Computed values

formula & space group & system & theory & remark & result & experimental value \\
\hline
Co$_2$Fe$_6$N & - & film, in (101) orientation,, thickness ≈ 8 Å, indices referred to the ordered cell, Cu substituted for the outermost Co & GGA-PBEsol & - & nearest-neighbor distance averaged over all atoms 2.007 angstrom; thickness t measured between outermost atomic centres 6.872 angstrom; separation between a replacement atom and the closest atom in the rest of the thin film 2.533 angstrom & - \\
Ga5NPAs3 & Imm2 & - & HSE & - & calculated width of the largest electronic gap close to E$_F$ 0.872 eV; calculated ε(lowest unoccupied) − ε(highest occupied) 0.872 eV & - \\
Cu$_5$AgNi & R3m & - & MACE-MPA-0 (machine-learned potential) & - & Hill shear modulus 46.85 GPa; E$_{VRH}$ 125.3 GPa; elastic constant C$_{11}$ 215.7 GPa; elastic constant C$_{12}$ 101.5 GPa; elastic constant C$_{13}$ 77.27 GPa; elastic constant C$_{33}$ 216.5 GPa & - \\
ScNi2 & Fd-3m & Zr substituting for Sc, 1 in 8 & GGA-PBEsol & - & density of states within about 0.4 eV of the Fermi energy 0.788 states/eV per atom & - \\
lakargiite (calcium zirconium trioxide) & - & - & r²SCAN & - & mean atomic volume 13 Å^3/atom & volume = 12.87 Å³/atom (diffraction) \\
In$_2$Hf$_6$N & Fm-3m & neutral missing In atom, 36-site supercell, all Δμ = 0 relative to the elemental phases & r2SCAN+D3(BJ) & - & energy of formation 4.5 eV & - \\
Mo$_2$Hf$_2$C$_3$ & C2/m & - & GGA-PBEsol & - & θ$_D$^el 499.7 K & - \\
Al$_3$Zn (1 1 0) surface & P4/mmm & 4.0 Å thick film & r2SCAN+D3(BJ)-ATM & - & γ$_{surf}$ 1.2 J/m^2 & - \\
BiSn$_2$Au$_2$Ag$_8$Sb$_3$ & Fmm2 & - & rMS-RPBEl & doubtful: it includes the strain energy of another functional's geometry & E$_{mix}$ (ref. Ag$_4$AuSnSb$_2$ and Ag$_4$AuSnBi$_2$, both P-4m2) 0.683 meV per atom & - \\
Al$_2$Te$_3$ (dialuminum tritelluride) & I4$_1$md & - & r²SCAN & - & lattice parameter a 7.760 angstrom; cell length c 11.93 angstrom & - \\
ZnMg$_2$HgTe$_4$ & Pmm2 & - & GGA-PBEsol & - & ΔE$_f$ -0.5 eV per atom & - \\
Zn$_4$FeZr & F-43m & - & r²SCAN & - & lattice parameter a 6.979 angstrom & - \\
ZrSnSe4 & - & neutral Se vacancy (site 2 of 3) in a sheet, 36-atom cell, from the pure elements & DFT-LDA & doubtful: it includes the strain energy of another functional's geometry & energy of formation 2.2 eV & - \\
NiPt$_2$Fe & P4/mmm & Ta substituting for Pt, site fraction 1/16 & vdW-DF2 & - & density of states within about 0.4 eV of the Fermi energy 1.023 states/eV per atom; spin polarization near E$_F$ -44.70 %; net μ$_{spin}$ per cell 31.41 μ_B; maximum spin magnetic moment on a single atom 2.895 μ_B & - \\
ZnAgSr$_2$ & P4/mmm & neutral Ag interstitial, supercell of 32 atoms & HSE & - & density of states within about 0.4 eV of the Fermi energy 0.609 states/eV per atom & - \\
KMnCl3 & I4/mcm & neutral Cl vacancy (2-fold site), 30-atom cell & HSE & - & calculated width of the largest electronic gap close to E$_F$ 4.574 eV; calculated ε(lowest unoccupied) − ε(highest occupied) 0.000 eV & - \\
Rb2HfCl6 & - & (10-11) film, about 12 Å thick ({111} on the underlying cubic axes), with Cs for the outermost Rb & HSE12 & - & calculated band gap 6.0 eV & - \\
NbTaAlScO$_8$ & Cm & - & r²SCAN & - & ΔE$_f$ -3.3 eV per atom & - \\
ZrICl & C2/m & - & HISS & - & calculated band gap 1.2 eV & - \\
Al$_2$CuAg$_2$ (10-11) surface & R-3m & 9.9 Å thick film & r²SCAN & - & nearest-neighbor distance averaged over all atoms 2.528 angstrom; vertical distance between the film's topmost and bottommost nuclei 8.912 angstrom; shortest interatomic distance 2.432 angstrom & - \\
L12 AuCu3 & Pm-3m & Ta substituting for Cu, 1 in 24 & GGA-PBEsol & - & substitution energy 0.9 eV & - \\
RhIrGe$_4$ (1 1 0) surface & I4$_1$/amd & 6.2 Å thick film & HSE & - & calculated band gap 0.0 eV & - \\
CuBaSi & P2$_1$3 & - & GGA-PBEsol & - & mean atomic volume 23 Å^3/atom & - \\
Al$_5$RhTi & P4/mmm & Co substituting for Rh, site fraction 1/4 & GGA-PBEsol & - & density of states within about 0.4 eV of the Fermi energy 0.411 states/eV per atom & - \\